Simulation summary

DFT (PBEsol) predicts that In2Al2P3Sb (Cm) has a volume per atom of 24.7 A^3/atom.
r2SCAN meta-GGA gives YCuOTe (P4/nmm) a volume per atom of 18.6 A^3/atom.
DFT (PBEsol) predicts that In₄P₃Sb (Amm2) (-0.75% biaxial strain parallel to (100)) has a volume per atom of 27.3 A^3/atom.
PET-OMat-S (machine-learned potential) predicts that Ga6AlAs7 (I-4m2) has a volume per atom of 23.8 A^3/atom.
HISS predicts that chalcopyrite silver indium ditelluride (under 0.5 GPa pressure) has a volume per atom of 33.4 A^3/atom. When AgInTe2 (I-42d) at ambient pressure is measured, the volume is 33.02 Å³/atom (diffraction).
r²SCAN+rVV10 predicts that 1T-hafnium disulphide (P-3m1) (under 8 GPa pressure) has a volume per atom of 19.4 A^3/atom.
r2SCAN meta-GGA gives HfAsBi (P4/nmm) a volume per atom of 23.9 A^3/atom.
GFN1-xTB (tight binding) gives Ti₃C₂N (P-3m1) (+0.8% uniaxial strain parallel to [1-100]) a volume per atom of 9.7 A^3/atom.
WC predicts that Ba2CdBiAs (Cmc21) has a volume per atom of 35.0 A^3/atom.
HSE06 hybrid DFT gives HfIr₃ (Pm-3m) a volume per atom of 15.2 A^3/atom. In the lab, it shows a volume of 15.23 Å³/atom (diffraction).
PET-OMAD-S (machine-learned potential) predicts that HfRh₂Pd (P4/mmm) has a volume per atom of 14.9 A^3/atom.
r²SCAN+D3(BJ) predicts that In₃GaSe₃S (Cm) has a volume per atom of 27.5 A^3/atom.
HSE06 hybrid DFT gives LaYRu₂Ge₂Si₄ (Amm2) a volume per atom of 17.9 A^3/atom.
DFT (PBEsol) gives BaSr₃Ga₄Si₄ (P-6m2) a volume per atom of 23.9 A^3/atom.
AM05 gives ZnSbTe (Pmn2₁) a volume per atom of 25.7 A^3/atom.
HSE06 hybrid DFT predicts that FrFeF₆ (R-3m) has a volume per atom of 19.1 A^3/atom.